* CaCu5-type LaCo5 (P6/mmm): GGA-PBEsol average volume per atom 13.9 A^3/atom [observed: volume 14.96 Å³/atom (diffraction)]
* stannite Cu2CdSnS4 (I-42m), biaxial ε_∥ = +2.4%, (001) plane: r²SCAN lattice parameter a 5.719 angstrom, cell length c 10.53 angstrom, volumetric mass density 4.693 g/cc, average nearest-neighbor distance 2.373 angstrom, minimum distance from Sn to its nearest neighbors 2.443 angstrom, longest Sn–X distance (X = first-shell neighbor) 2.443 angstrom [observed: unstrained Cu2CdSnS4 (tetragonal, I-42m): a = 5.581 Å, density 4.77 g/cm³ (X-ray density)]
* Ti4NbN5 (C2/m), uniaxially strained by +2% along [100]: GGA-PBE average volume per atom 9.9 A^3/atom
* NiAg2Cu4 (I4mm), pressurized to 12 GPa: vdW-DF-cx average volume per atom 12.1 A^3/atom
* Pt2Ni3Cu5 (C2/m), uniaxially strained by -3% along [100]: GGA-PBE longest Ni–X distance (X = first-shell neighbor) 2.687 angstrom, ⟨ε_⊥⟩ 1.018 %
* Mo6TlTe8 (R-3): WC computed E_gap 0.00 eV
* ZnF2 (P6222): GGA-PBEsol lowest zone-center optical phonon frequency (negative if imaginary) -41.62 cm^-1, mean electronic dielectric constant ε_∞ 1.783, static refractive index n(0) averaged over directions 1.335, birefringence (n_e − n_o) 0.006 [observed: ZnF2 (rutile, P42/mnm): refractive index 1.497 (single crystal)]
* ScGa2AlN4 (Pm): GGA-PBE average volume per atom 12.2 A^3/atom
* ordered HgS0.5Te0.5 (P3m1), biaxial ε_∥ = +2%, (0001) plane: PET-MAD-S 1.6 (machine-learned potential) strain energy E_s 5.223 meV per atom, avg. in-plane stress (+ = tension) 1.330 GPa
* WVO4 (Cmmm), uniaxially strained by -1% along [010]: PET-OMat-S (machine-learned potential) (remark: doubtful: it relaxed to a cell whose proportions differ from the given one's by over 8%) average volume per atom 11.4 A^3/atom
* MoPb2 (P6222): DFT-LDA (remark: without LO-TO splitting) ω_max(Γ) 162 cm^-1
* CoPt2NiAl4 (Pm): SevenNet-0 (machine-learned potential) average volume per atom 14.0 A^3/atom
* Ru2PtNi (Cmmm): GGA-PBE density of states within about 0.2 eV of the Fermi energy 1.582 states/eV per atom, avg. Fermi velocity v_F 3.388 10⁵ m/s, ħω_p (directional average) 7.213 eV, orientation-averaged ρλ product 4.351 10⁻¹⁶ Ω m²
* Zr5Al2C3 (R-3m), under biaxial strain of +1.6% in the (11-20) plane, other dimensions fixed: GGA-PBEsol density of states within about 0.2 eV of the Fermi energy 0.310 states/eV per atom, strain energy E_s 8.565 meV per atom, avg. in-plane stress (+ = tension) 5.105 GPa
* NiSi2 (Fm-3m), uniaxially strained by -0.75% along [110]: GFN1-xTB (tight binding) (remark: without LO-TO splitting) ω_max(Γ) 210 cm^-1
* Na6Cl5I (Cmmm): GGA-PBE (remark: doubtful: it includes the strain energy of another functional's geometry) ΔE_f -1.74 eV/atom
* ScGeSbTe4 (I-4m2), under biaxial strain of +1.5% in the (001) plane, other dimensions fixed: PET-OMAD-S (machine-learned potential) strain energy E_s 5.425 meV per atom, avg. in-plane stress (+ = tension) 1.909 GPa
* GaTe, atomically thin sheet: GGA-PBEsol average nearest-neighbor distance 2.548 angstrom, thickness between the outermost atoms 4.960 angstrom, lattice parameter a 4.067 angstrom, ⟨d_NN⟩ (Te site, 3-fold coordination) 2.668 angstrom
* YAlO3 (R32), uniaxially strained by -3% along [0001], zero transverse strain: HSE06@PBE computed direct gap E_g,dir 6.005 eV
* GaAl2N3 (P63mc), +5.4% shear strain between [1-100] and [0001]: HSE computed direct gap E_g,dir 4.228 eV [observed: GaAl2N3 (alloy, P63mc): band gap 4.87 eV (film, optical transmittance and reflectance)]
* ZrSiO4 (F-43m): GGA-PBE average volume per atom 23.9 A^3/atom [observed: ZrSiO4 (I41/amd): volume 10.88 Å³/atom (diffraction)]
* WTi2VO8 (Pm): DFT-LDA (remark: doubtful: it includes the strain energy of another functional's geometry) ΔE_f -3.06 eV/atom
* Ga2Al2N3Sb (Pm): HSE computed E_gap 0.00 eV
* ordered Sc0.5Al0.5N (R3m), biaxial ε_∥ = +1.5%, (10-10) plane: mBJ (remark: doubtful: the k-points may have missed a band edge, or a crossing of bands) computed E_gap 4.16 eV
* cubic perovskite SrHfO3: GW (G₀W₀@PBE) computed direct gap E_g,dir 5.756 eV [observed: SrHfO3 (Pnma): band gap 6.1 eV (film, spectroscopic ellipsometry)]
* cubic TiO2 (Fm-3m): GGA-PBEsol m_e* 0.68 m_0 [observed: TiO2 (anatase, I41/amd): electron mass 1 m_e (smallest effective mass, slightly oxygen-deficient)]
* BaCoF4 (Cmc21), under biaxial strain of +1% in the (001) plane, other dimensions fixed: DFT-LDA largest on-site spin moment 2.652 μB [observed: unstrained BaCoF4 (Cmc21): ordered moment 3.4 μB (for Co, 4.7 K)]
* Ru4Ge3C (R3): GW (G₀W₀@PBE) (remark: doubtful: the step to a band edge, which was taken from another method's bands, may not hold here) computed E_gap 0.18 eV
* MoReS3Se, atomically thin sheet, uniaxial strain ε_xx = -0.75%, x ∥ shortest lattice vector: GGA-PBE density of states within about 0.2 eV of the Fermi energy 0.444 states/eV per atom
* AgWO3 (Pm-3m): GGA-PBEsol lattice parameter a 3.895 angstrom, volumetric mass density 9.545 g/cc, average nearest-neighbor distance 2.109 angstrom
* Mg3ZnO4 (Pm-3m), +1.2% shear strain between [001] and [110]: RPBE strain energy E_s 0.500 meV per atom, τ_shear 1.447 GPa
* Fe2CoPd5 (P4/mmm), +1.5% biaxial strain in the (100) plane: PET-OMat-S (machine-learned potential) average volume per atom 14.4 A^3/atom